{"compound": "SnSiGe2", "space_group": "P-4m2", "system": "-1% biaxial strain in the (001) plane", "method": "DFT (PBE)", "lattice strain Δd/d0 of the (001) planes [%]": 0.758}
{"compound": "InZnH3", "space_group": "Pm-3m", "method": "PET-OMat-S (machine-learned potential)", "V/N [A^3/atom]": 11.7}
{"compound": "Li5In4", "space_group": "P-3m1", "method": "DFT (PBEsol)", "DOS within ~0.2 eV of EF [states/eV per atom]": 0.165}
{"compound": "Ti2Pt3Se10", "space_group": "P-3m1", "method": "DFT-LDA", "remark": "doubtful", "DOS within ~0.4 eV of EF [states/eV per atom]": 0.314}
{"compound": "GeSb2S4", "space_group": "R3m", "method": "vdW-DF-C09", "lowest zone-center optical phonon frequency (negative if imaginary) [cm-1]": 55.89}
{"compound": "HfSn3Se8", "space_group": "I-42m", "system": "biaxial ε∥ = -0.75%, (001) plane", "method": "DFT (PBEsol)", "DOS within ~0.4 eV of EF [states/eV per atom]": 0.265, "strain energy [meV atom⁻¹]": 1.055, "average of the two in-plane principal stresses (tension taken as positive) [GPa]": -0.911}
{"compound": "Hf4WC5", "space_group": "R-3m", "method": "DFT (PBEsol)", "DOS within ~0.2 eV of EF [states/eV per atom]": 0.203}
{"compound": "Ru2Cu3Al5", "space_group": "P4/mmm", "method": "r2SCAN meta-GGA", "remark": "doubtful: the k-mesh, or the interpolation on it, may be too coarse", "DOS within ~0.2 eV of EF [states/eV per atom]": 0.222}
{"compound": "Pb4S3Se", "space_group": "Cmmm", "system": "biaxial ε∥ = -1.5%, (001) plane", "method": "PET-OMat-S (machine-learned potential)", "remark": "without LO-TO splitting", "top zone-centre optical mode [cm-1]": 211}
{"compound": "KLiTaNbO6", "space_group": "R3", "method": "DFT (PBEsol)", "electron effective mass m* [m₀]": 0.72}
{"compound": "Ta2Nb2WC5", "space_group": "R-3m", "system": "biaxial ε∥ = +2%, (0001) plane", "method": "DFT (PBE)", "computed band gap [eV]": 0.00}
{"compound": "CsAu3O2", "space_group": "P-3m1", "system": "-2.25% biaxial strain in (10-10), no Poisson relaxation", "method": "HSE06@PBE", "computed minimum direct band gap [eV]": 2.801}
{"compound": "Tl6Sb5Bi", "space_group": "P-4m2", "system": "lattice parameters set to In6Sb5Bi values", "method": "PET-OMAD-S (machine-learned potential)", "incompressibility [GPa]": 49}
{"compound": "HfWTi2O8", "space_group": "Pm", "system": "biaxial ε∥ = +1%, (001) plane", "method": "SevenNet-0 (machine-learned potential)", "V/N [A^3/atom]": 11.7}
{"compound": "lithium orthovanadate", "space_group": "Pmn21", "system": "uniaxially strained by +1.6% along [010]", "method": "SevenNet-0 (machine-learned potential)", "V/N [A^3/atom]": 11.2, "experiment": "unstrained Li3VO4 (Pmn21): volume 10.65 Å³/atom (diffraction)"}
{"compound": "zirconium orthosilicate", "space_group": "F-43m", "system": "biaxial ε∥ = -1.5%, (110) plane", "method": "DFT (PBEsol)", "lowest zone-center optical phonon frequency (negative if imaginary) [cm-1]": -52.20}
{"compound": "YTeCl", "space_group": "P63mc", "method": "GW (G0W0@PBEsol)", "computed minimum direct band gap [eV]": 3.033}
{"compound": "Hf2ZrTiN4", "space_group": "Pmm2", "system": "biaxial ε∥ = +2%, (001) plane", "method": "PET-MAD-S 1.6 (machine-learned potential)", "V/N [A^3/atom]": 11.6}
{"compound": "cubic strontium titanium oxide", "system": "biaxial ε∥ = -2%, (001) plane", "method": "HSE06 hybrid DFT", "computed minimum direct band gap [eV]": 3.702, "experiment": "unstrained SrTiO3 (cubic perovskite, Pm-3m): smallest direct gap 3.77 eV (single crystal, 300 K, spectroscopic ellipsometry)"}
{"compound": "NbAl", "space_group": "P4/mmm", "method": "DFT (PBE)", "computed band gap [eV]": 0.00}
{"compound": "ZrHf2SSe5", "space_group": "P3m1", "system": "uniaxially strained by +1% along [0001]", "method": "HSE06@PBE", "computed band gap [eV]": 1.17}
{"compound": "Ta2CuNiAl8", "space_group": "P4/mmm", "method": "DFT (PBEsol)", "density [g/cm3]": 5.258, "average nearest-neighbor distance [Å]": 2.619, "cell length a [Å]": 6.343, "c [Å]": 5.495, "average distance from the Ta site to its 10 nearest neighbors [Å]": 2.653}
{"compound": "W3Ge2Si4", "space_group": "Cm", "method": "DFT (PBE)", "V/N [A^3/atom]": 14.3}
{"compound": "Mo2PtCo", "space_group": "P3m1", "method": "LAK", "magnetization M [μ_B/atom]": 0.39}
{"compound": "In4Se3S", "space_group": "R3m", "system": "under 2 GPa pressure", "method": "r2SCAN+D3(BJ)", "electron effective mass m* [m₀]": 0.10}
{"compound": "Zn3PBi", "space_group": "Pmm2", "system": "+1.6% biaxial strain in the (001) plane", "method": "MACE-MPA-0 (machine-learned potential)", "V/N [A^3/atom]": 22.9}
{"compound": "BaFeF4", "space_group": "Cmc21", "method": "DFT (PBEsol)", "maximum local spin moment [μB]": 3.342, "experiment": "ordered moment 4.2 μB (for Fe)"}
{"compound": "YScSi2O7", "space_group": "C2", "method": "r2SCAN meta-GGA", "remark": "doubtful: it includes the strain energy of another functional's geometry", "formation enthalpy [eV atom⁻¹]": -3.51}
{"compound": "Mo2S3Se", "space_group": "P3m1", "method": "PBE+D3(BJ)", "formation enthalpy [eV atom⁻¹]": -0.93}
{"compound": "Pb2SnTiS6", "space_group": "Amm2", "method": "AM05", "computed band gap [eV]": 0.98}
{"compound": "MgCdSn2Se4", "space_group": "Cmmm", "system": "-1.6% uniaxial strain along [001]", "method": "DFT (PBE)", "maximum distance from Mg to its first-shell neighbors [Å]": 2.873, "average transverse strain [%]": 0.504}
{"compound": "Ti6GaAs", "space_group": "P-6m2", "system": "-2% biaxial strain in the (0001) plane", "method": "DFT (PBEsol)", "V/N [A^3/atom]": 15.1}